PBE gives Zr8CoPd2Cd (space group P4/mmm) a maximum local spin moment of 0.850 μ_B.
Experimentally, CuInCr4S8 (F-43m) has an ordered moment of 2.54 μB (A-site ordered spinel (breathing pyrochlore), for Cr, 2 K, powder neutron diffraction). PBE predicts that CuInCr4S8 (space group F-43m) has a maximum local spin moment of 2.706 μ_B.
PBE+U predicts that Ag3Fe3MnO8 (space group R-3m) has a maximum local spin moment of 4.270 μ_B.
PBE gives CoZn5O6 (space group P3m1) a maximum local spin moment of 2.645 μ_B.